Calculated properties

Task: estimate the r2SCAN result for orthorhombic B4NP3 in Pmm2.
Answer: calculated direct gap Eg,dir 0.906 eV

Task: estimate the PBEsol result for orthorhombic TeSnO4 in Cmmm.
Answer: V/N 13.4 Å3/atom

Q: What does PBE give for Lu2Si2O7 in C2/m (+3% biaxial strain in the (001) plane)?
A: The calculated direct gap Eg,dir is 4.529 eV.
As measured, unstrained Lu2Si2O7 (C2/m) has an optical gap of 7.15 eV (10 K, exciton peak in synchrotron VUV luminescence excitation).

Task: estimate the LDA result for trigonal MgPbLi2P2O8 in P-3.
Answer: calculated direct gap Eg,dir 4.712 eV

Q: What does MACE-MPA-0 (machine-learned potential) give for tetragonal Ba8As4OH2 in I4/mmm?
A: The bulk elastic modulus is 34 GPa.

Q: What does PBEsol give for hexagonal ordered Hf0.5Zr0.5N in P-6m2?
A: The V/N is 11.6 Å3/atom.

Task: estimate the HSE06@PBE result for orthorhombic ReLa3O8 in Cmcm (+1% [100] uniaxial strain).
Answer: calculated energy gap 3.42 eV

Q: What does r2SCAN give for a sheet of MnFeP2Se6?
A: The highest spin moment of any atom is 4.409 μB.

Task: estimate the PBE result for cubic lead(II) zirconate in Pm-3m.
Answer: V/N 14.6 Å3/atom
When PbZrO3 (Pbam) is measured, the volume is 14.25 Å³/atom (300 K, diffraction).

Q: What does PBEsol give for hexagonal MgS2 in P63/mmc?
A: The calculated energy gap is 0.92 eV.

Task: estimate the PBE result for wurtzite MgTe in P63mc.
Answer: minimum optical phonon frequency ω_min at the Γ point (imaginary modes negative) 39.32 cm^-1, average high-frequency dielectric constant 5.481, polarization-averaged long-wavelength refractive index 2.341 and birefringence (ne − no) 0.026

Q: What does PBEsol give for trigonal NbTiZrN3 in P3m1 (shear strain of +1.8% between the [11-20] and [0001] directions)?
A: The average nearest-neighbor distance ⟨dNN⟩ is 2.154 Å, the minimum first-shell distance around Ti is 2.105 Å and the longest Ti bond length in the first coordination shell is 2.170 Å.

Q: What does r2SCAN+D3(BJ) give for orthorhombic AlSc4Y3N8 in Pmmm?
A: The V/N is 12.2 Å3/atom.

Task: estimate the PBEsol result for orthorhombic ZnHg2Cd2S5 in Imm2.
Answer: electron effective mass 0.06 m₀

Task: estimate the PBEsol result for a 2D form of PtSnSe4 (in-plane strain: +1.2%, biaxial).
Answer: ionization potential (IP) 5.54 eV

Q: What does PET-OMat-S (machine-learned potential) give for tetragonal Al2NiTa in I4/mmm?
A: The Hill-averaged shear modulus GH is 27.41 GPa, the polycrystalline Young's modulus (Hill) is 77.16 GPa, the elastic stiffness c11 is 165.2 GPa, the elastic stiffness c12 is 122.1 GPa, the elastic stiffness c13 is 131.5 GPa and the elastic stiffness c33 is 151.9 GPa.